First-principles data

Q: What does r²SCAN give for KHgAs (P63/mmc)?
A: The formation energy is -0.46 eV/atom.

Task: estimate the r²SCAN result for the Ru-Fe-Ga compound Ru$_2$FeGa (No. 225).
Answer: density 10.32 g/cm³, cohesive energy 5.25 eV/atom and states at Fermi level 0.645 per eV per atom

Q: What does r²SCAN give for the uranium tantalum nitride UTaN$_2$ (No. 62)?
A: The density is 14.65 g/cm³, the energy above competing phases is -49 meV/atom, the cohesive energy is 7.24 eV/atom and the states at Fermi level is 0.43 per eV per atom.

Task: estimate the HSE06 result for HBO (R32).
Answer: theoretical band gap 6.97 eV

Task: estimate the r²SCAN result for NaTlHfF6 (P4/nmm).
Answer: density 5.40 g/cm³, energy above competing phases 12 meV/atom and cohesive energy 5.05 eV/atom

Task: estimate the r2SCAN+U result for the yttrium iron molybdenum oxide Y$_3$Fe$_2$Mo$_2$O$_{13}$ (No. 1).
Answer: formation energy -2.53 eV/atom

Q: What does vdW-DF3-opt2 give for RaPtO3 (C2/m)?
A: The theoretical band gap is 1.76 eV.

Experimentally, AgAuF4 (I4/mcm) has a volume of 15.12 Å³/atom (diffraction).
Q: What does HSE06 give for AgAuF4 (I4/mcm)?
A: The volume is 15.8 Å³/atom.

Task: estimate the r²SCAN result for KO$_3$P (No. 19).
Answer: electronic permittivity by r2SCAN 2.20

Task: estimate the PBEsol result for As$_3$N$_4$U$_4$ (No. 38).
Answer: energy to lift an f electron into the empty bands, in the Hubbard-I limit 3.2 eV

Task: estimate the r²SCAN result for the vanadium nickel hydride V$_3$NiH$_8$ (No. 221).
Answer: magnetic moment 0.14 μB/atom

Q: What does r²SCAN give for the vanadium tungsten phosphide V$_2$W$_{15}$P$_3$ (No. 38)?
A: The formation energy is -0.19 eV/atom.

Q: What does PBE give for RbBaNbO4 (P-3m1)?
A: The density is 4.42 g/cm³, the energy above competing phases is -37 meV/atom and the cohesive energy is 5.78 eV/atom.

Q: What does r2SCAN+rVV10 give for F$_5$GeSc (No. 40)?
A: The volume is 15.7 Å³/atom.

Task: estimate the r2SCAN+U result for MnB2O4 (Pc).
Answer: largest atomic moment 4.14 μB, magnetisation 0.00 T and lead of parallel spins over the best other order -14.6 meV per magnetic atom

Q: What does r²SCAN give for the magnesium vanadium oxide MgV$_8$O$_9$ (No. 12)?
A: The formation energy is -2.29 eV/atom.

Q: What does a learned potential, which relaxed it where DFT didn't give for the iridium beryllium silicide IrBe$_2$Si (No. 225)?
A: The volume, as a learned potential alone relaxes it is 10.46 Å³ per atom, the formation energy, as a learned potential alone relaxes it is -0.087 eV per atom and the energy above rivals, as a learned potential alone relaxes it is 407 meV per atom.

Q: What does PBE give for the Mn-Rh-Bi compound Mn$_3$Rh$_4$Bi (No. 166)?
A: The density is 10.56 g/cm³, the energy above competing phases is 114 meV/atom, the cohesive energy is 4.75 eV/atom and the states at Fermi level is 0.35 per eV per atom.

Task: estimate the r2SCAN+rVV10 result for SrGeP2 (I-42d).
Answer: bulk modulus 55 GPa

Task: estimate the r²SCAN result for the yttrium silver silicide YAg$_4$Si$_2$ (No. 65).
Answer: formation energy -0.27 eV/atom

Task: estimate the r2SCAN+rVV10 result for AgIn$_3$Sb$_2$Te$_2$ (No. 115) (spin-unpolarized).
Answer: density 5.79 g/cm³ and cohesive energy 2.97 eV/atom

Q: What does HSE06 give for SSeTeY$_2$ (No. 160)?
A: The theoretical band gap is 1.39 eV.

Q: What does PBE give for the sodium gadolinium fluoride NaGd$_2$F$_7$ (No. 71)?
A: The largest atomic moment is 6.81 μB, the magnetisation is 0.00 T and the lead of parallel spins over the best other order is -1 meV per magnetic atom.

Q: What does r²SCAN give for Ir3PbBi2 (P6/mmm)?
A: The density is 15.03 g/cm³, the energy above competing phases is 402 meV/atom, the cohesive energy is 4.42 eV/atom and the states at Fermi level is 0.64 per eV per atom.